At the DFT-r2SCAN level, Cs₂PdBi₂ (No. 63) shows a formation energy of -0.5 eV/atom.
According to DFT-PBEsol, CrRh3Zn2 (P4/mmm) (remark: doubtful) has a net magnetic moment of 0.4 μB/atom.
According to HSE06+D3(BJ), 3R-NbSe₂ (No. 160) has a volume of 20 Å³/atom. Experimentally, NbSe2 (R3m) has a volume of 21.62 Å³/atom (diffraction).
According to r²SCAN-L, Mn2CoNi (Cmmm) has a net magnetic moment of 0.8 μB/atom.
At the DFT-PBEsol level, Ba₃STe₂ (No. 164) shows a volume of 38 Å³/atom.
At the SevenNet-l3i5 (machine-learned potential) level, TaNb3Ni4 (I4mm) shows a volume of 15 Å³/atom.
According to DFT-HSE06, NiIrGe2 (Pmc21) (1 + 1 superlattice) has a density of states within about 0.4 eV of the Fermi level of 0.214 states/eV per atom.
According to DFT-PBEsol, HfZr3Ti3In (P3m1) (2 + 2 superlattice) has a density of states within about 0.4 eV of the Fermi level of 1.141 states/eV per atom.